{"compound": "WMoSb2Cl2", "space_group": "P-6m2", "method": "rVV10", "volume per atom [Å^3/atom]": 22.0}
{"compound": "In2AsSb", "space_group": "P-4m2", "method": "PET-MAD-S 1.6 (machine-learned potential)", "volume per atom [Å^3/atom]": 25.3}
{"compound": "Zr2CN", "space_group": "R-3m", "system": "+3% biaxial strain in the (0001) plane", "method": "DFT (r2SCAN)", "volume per atom [Å^3/atom]": 13.1}
{"compound": "Sc3In2N5", "space_group": "I4/mmm", "system": "+1% biaxial strain in the (001) plane", "method": "RPBE", "volume per atom [Å^3/atom]": 12.6}
{"compound": "SnZnO2", "space_group": "P4/mmm", "method": "DFT-PBE", "volume per atom [Å^3/atom]": 13.8}
{"compound": "WMoN2", "space_group": "P-3m1", "system": "-1.5% biaxial strain in the (0001) plane", "method": "DFT-PBE", "volume per atom [Å^3/atom]": 10.0}
{"compound": "TiPt2CoSi4", "space_group": "Pm", "method": "PET-OMat-S (machine-learned potential)", "volume per atom [Å^3/atom]": 14.6}
{"compound": "T′-Pr2CuO4", "space_group": "I4/mmm", "system": "+1.6% biaxial strain in the (001) plane", "method": "DFT-PBE", "volume per atom [Å^3/atom]": 13.7, "observed": "unstrained Pr2CuO4 (I4/mmm): volume = 13.69 Å³/atom (diffraction)"}
{"compound": "CuSe", "space_group": "Cmcm", "system": "+1.6% biaxial strain in the (001) plane", "method": "DFT-PBEsol", "volume per atom [Å^3/atom]": 19.4, "observed": "unstrained CuSe (P63/mmc): volume = 19.31 Å³/atom (diffraction)"}
{"compound": "HfCoNi2Si4", "space_group": "Pm", "method": "DFT-PBE", "volume per atom [Å^3/atom]": 13.8}
{"compound": "Pr2SnAu2", "space_group": "P4/mbm", "method": "DFT-PBEsol", "volume per atom [Å^3/atom]": 24.3}
{"compound": "HfSiO4", "space_group": "P-6m2", "system": "-2% biaxial strain in the (10-10) plane", "method": "r2SCAN+D3(BJ)-ATM", "volume per atom [Å^3/atom]": 22.5, "observed": "unstrained HfSiO4 (I41/amd): volume = 10.73 Å³/atom (diffraction)"}
{"compound": "Ga4SbP3As2", "space_group": "Cm", "system": "+1% biaxial strain in the (001) plane", "method": "SevenNet-0 (machine-learned potential)", "remark": "doubtful: it relaxed to a cell whose proportions differ from the given one's by over 8%", "volume per atom [Å^3/atom]": 23.4}
{"compound": "ZrSiC2", "space_group": "P3m1", "method": "MACE-MPA-0 (machine-learned potential)", "volume per atom [Å^3/atom]": 13.4}
{"compound": "Na2Cu2SeTe", "space_group": "P4mm", "method": "DFT (r2SCAN)", "volume per atom [Å^3/atom]": 20.6}
{"compound": "GeSiN2O", "space_group": "Cm", "method": "DFT-PBEsol", "volume per atom [Å^3/atom]": 12.8}